{"compound": "YIn3", "space_group": "No. 225", "system": "at p = 3 GPa", "method": "optB88-vdW", "average DOS within approximately ±0.2 eV of the Fermi level [states/eV per atom]": 0.701, "⟨v_F⟩ [10⁵ m/s]": 7.003}
{"compound": "NbVN2", "space_group": "No. 156", "system": "under uniaxial strain of +1% in the [1-100] direction", "method": "vdW-DF-cx", "remark": "doubtful: the average over energy may be far from the value at the Fermi level itself, and can even change the other way", "average DOS within approximately ±0.2 eV of the Fermi level [states/eV per atom]": 0.556}
{"compound": "NaCl-type InTe", "system": "-2.4% biaxial strain parallel to (001)", "method": "PBE+D3(BJ)", "average DOS within approximately ±0.2 eV of the Fermi level [states/eV per atom]": 0.415, "⟨v_F⟩ [10⁵ m/s]": 10.24, "E(ε) − E(0) [meV/atom]": 11.97, "avg. in-plane stress (+ = tension) [GPa]": -2.698}
{"compound": "Pb", "space_group": "No. 225", "experimental value": "shear modulus 11.3 GPa (the geometric mean of Voigt's and Reuss's estimates, extrapolated to 0 K, by ultrasonic pulse echo, on single crystals), Young's modulus 16 GPa (thin rod), C11 49.66 GPa (fcc, single crystal, 296 K, adiabatic), C12 39 GPa (single crystal, 300 K)", "method": "DFT-PBE", "average DOS within approximately ±0.2 eV of the Fermi level [states/eV per atom]": 0.521, "⟨v_F⟩ [10⁵ m/s]": 13.57, "G_Hill [GPa]": 10.53, "polycrystalline Young's modulus (Hill) [GPa]": 29.05, "elastic modulus C11 [GPa]": 47.45, "elastic modulus C12 [GPa]": 36.47}
{"compound": "TaWS3Se", "space_group": "No. 156", "system": "+2% biaxial strain parallel to (0001)", "method": "rSCAN", "average DOS within approximately ±0.2 eV of the Fermi level [states/eV per atom]": 0.403}
{"compound": "Fe3Co2Pt", "space_group": "No. 123", "method": "DFT (LDA)", "average DOS within approximately ±0.2 eV of the Fermi level [states/eV per atom]": 0.769, "degree of spin polarisation around E_F [%]": -54.78, "maximum site-projected spin moment [μB]": 2.794}
{"compound": "Bi", "space_group": "No. 129", "method": "PBE+D3(BJ)", "remark": "doubtful", "average DOS within approximately ±0.2 eV of the Fermi level [states/eV per atom]": 0.650}
{"compound": "Fe2AlB2 MAB phase", "system": "-1.6% biaxial strain parallel to (001)", "experimental value": "unstrained Fe2AlB2 (orthorhombic Fe2AlB2 type, Cmmm): ordered moment 1 μB (powder, for Fe, magnetometry)", "method": "DFT-PBE", "average DOS within approximately ±0.2 eV of the Fermi level [states/eV per atom]": 0.353, "degree of spin polarisation around E_F [%]": 1.76, "maximum site-projected spin moment [μB]": 1.386, "E(ε) − E(0) [meV/atom]": 6.627, "avg. in-plane stress (+ = tension) [GPa]": -7.543}
{"compound": "alpha-Mg", "method": "DFT-PBEsol", "remark": "doubtful", "average DOS within approximately ±0.2 eV of the Fermi level [states/eV per atom]": 0.382}
{"compound": "LuInN2", "space_group": "No. 123", "method": "PBEsol+D3(BJ)", "average DOS within approximately ±0.2 eV of the Fermi level [states/eV per atom]": 0.018}
{"compound": "B20 MnSi", "system": "+3% [110] uniaxial strain, lateral dimensions fixed", "experimental value": "unstrained MnSi (B20, P213): ordered moment 0.4 μB (for Mn, approximate, low-temperature helical phase)", "method": "AM05", "average DOS within approximately ±0.2 eV of the Fermi level [states/eV per atom]": 0.745, "degree of spin polarisation around E_F [%]": -37.95, "maximum site-projected spin moment [μB]": 1.008}
{"compound": "CsTlF3", "space_group": "No. 221", "method": "DFT-PBE", "average DOS within approximately ±0.2 eV of the Fermi level [states/eV per atom]": 0.197, "G_Hill [GPa]": 15.66, "polycrystalline Young's modulus (Hill) [GPa]": 41.76, "elastic modulus C11 [GPa]": 71.67, "elastic modulus C12 [GPa]": 26.77, "elastic modulus C44 [GPa]": 12.27}
{"compound": "LiMgH2", "space_group": "No. 123", "system": "fixed LiZnH2 cell", "method": "WC", "average DOS within approximately ±0.2 eV of the Fermi level [states/eV per atom]": 0.205, "⟨v_F⟩ [10⁵ m/s]": 6.624}
{"compound": "SrAu2As2", "space_group": "No. 129", "method": "DFT-PBE", "average DOS within approximately ±0.2 eV of the Fermi level [states/eV per atom]": 0.374}
{"compound": "TaNbN2", "space_group": "No. 25", "method": "RPBE", "average DOS within approximately ±0.2 eV of the Fermi level [states/eV per atom]": 0.056}
{"compound": "Sn2Si2CGe3", "space_group": "No. 160", "system": "at p = 3 GPa", "method": "DFT-PBEsol", "average DOS within approximately ±0.2 eV of the Fermi level [states/eV per atom]": 0.260}
{"compound": "antiperovskite Sc3AlC", "space_group": "Pm-3m", "method": "WC", "average DOS within approximately ±0.2 eV of the Fermi level [states/eV per atom]": 0.226}
{"compound": "Nb2S3Te", "space_group": "P3m1", "method": "rSCAN", "average DOS within approximately ±0.2 eV of the Fermi level [states/eV per atom]": 0.912}
{"compound": "alpha-Ti", "system": "+1% biaxial strain parallel to (0001)", "method": "DFT-PBE", "average DOS within approximately ±0.2 eV of the Fermi level [states/eV per atom]": 1.099, "⟨v_F⟩ [10⁵ m/s]": 2.704, "E(ε) − E(0) [meV/atom]": 1.906, "avg. in-plane stress (+ = tension) [GPa]": 1.846}
{"compound": "Au", "system": "+1.6% biaxial strain parallel to (001), zero out-of-plane strain", "method": "DFT-PBE", "average DOS within approximately ±0.2 eV of the Fermi level [states/eV per atom]": 0.288, "⟨v_F⟩ [10⁵ m/s]": 13.31}
{"compound": "fluorite-type NiSi2", "system": "+1% biaxial strain parallel to (001)", "method": "DFT-PBEsol", "average DOS within approximately ±0.2 eV of the Fermi level [states/eV per atom]": 0.298, "⟨v_F⟩ [10⁵ m/s]": 6.614, "E(ε) − E(0) [meV/atom]": 0.898, "avg. in-plane stress (+ = tension) [GPa]": 1.387}
{"compound": "CoPtCu", "space_group": "No. 156", "system": "-0.8% biaxial strain parallel to (0001)", "method": "DFT-PBE", "average DOS within approximately ±0.2 eV of the Fermi level [states/eV per atom]": 0.907, "⟨v_F⟩ [10⁵ m/s]": 3.767, "degree of spin polarisation around E_F [%]": -63.10, "maximum site-projected spin moment [μB]": 1.729}
{"compound": "rocksalt NiO", "experimental value": "shear modulus 84 GPa (298 K, fully dense), Young's modulus 231.9 GPa (single crystal, 298 K), C11 344.6 GPa (bunsenite, single crystal, 298 K), C12 125 GPa", "method": "DFT-PBE", "remark": "doubtful", "average DOS within approximately ±0.2 eV of the Fermi level [states/eV per atom]": 0.946, "⟨v_F⟩ [10⁵ m/s]": 4.121, "G_Hill [GPa]": 49.61, "polycrystalline Young's modulus (Hill) [GPa]": 137.8, "elastic modulus C11 [GPa]": 292.8, "elastic modulus C12 [GPa]": 165.0}
{"compound": "WC-type MoC", "method": "RPBE", "average DOS within approximately ±0.2 eV of the Fermi level [states/eV per atom]": 0.211, "⟨v_F⟩ [10⁵ m/s]": 5.650, "orientationally averaged unscreened plasma frequency [eV]": 4.274, "intraband plasma frequency ω_p (E ∥ ab) [eV]": 4.429, "ħω_p,c [eV]": 3.946, "direction-averaged ρλ [10⁻¹⁶ Ω m²]": 16.18}
{"compound": "VPtTe4", "space_group": "No. 10", "method": "r2SCAN+rVV10", "average DOS within approximately ±0.2 eV of the Fermi level [states/eV per atom]": 0.426, "degree of spin polarisation around E_F [%]": 24.48, "maximum site-projected spin moment [μB]": 1.866}
{"compound": "SrIrO3", "space_group": "No. 221", "system": "fixed SrCoO3 cell", "method": "PBE+U", "average DOS within approximately ±0.2 eV of the Fermi level [states/eV per atom]": 0.563}
{"compound": "HfTiMo2C4", "space_group": "No. 12", "method": "LDA (VWN)", "average DOS within approximately ±0.2 eV of the Fermi level [states/eV per atom]": 0.336}
{"compound": "VW3", "space_group": "Cmmm", "method": "DFT-PBEsol", "average DOS within approximately ±0.2 eV of the Fermi level [states/eV per atom]": 0.476, "⟨v_F⟩ [10⁵ m/s]": 6.034}
{"compound": "Y2MnFeO6", "space_group": "No. 187", "system": "at p = 4 GPa", "method": "DFT-r2SCAN", "remark": "not the ground state", "average DOS within approximately ±0.2 eV of the Fermi level [states/eV per atom]": 0.097, "degree of spin polarisation around E_F [%]": 7.59, "maximum site-projected spin moment [μB]": 3.696}
{"compound": "TaNbAl6", "space_group": "C2/m", "method": "MS2", "average DOS within approximately ±0.2 eV of the Fermi level [states/eV per atom]": 0.123}
{"compound": "DyPtBi", "space_group": "No. 216", "system": "+3.6% biaxial strain parallel to (001)", "method": "DFT-PBEsol", "average DOS within approximately ±0.2 eV of the Fermi level [states/eV per atom]": 2.881, "⟨v_F⟩ [10⁵ m/s]": 0.534, "degree of spin polarisation around E_F [%]": -92.68, "maximum site-projected spin moment [μB]": 4.680, "E(ε) − E(0) [meV/atom]": 22.48, "avg. in-plane stress (+ = tension) [GPa]": 4.938}
{"compound": "Co2P", "space_group": "No. 225", "method": "DFT-PBE", "average DOS within approximately ±0.2 eV of the Fermi level [states/eV per atom]": 0.543, "⟨v_F⟩ [10⁵ m/s]": 4.738, "G_Hill [GPa]": 112.3, "polycrystalline Young's modulus (Hill) [GPa]": 288.4, "elastic modulus C11 [GPa]": 427.2, "elastic modulus C12 [GPa]": 119.2}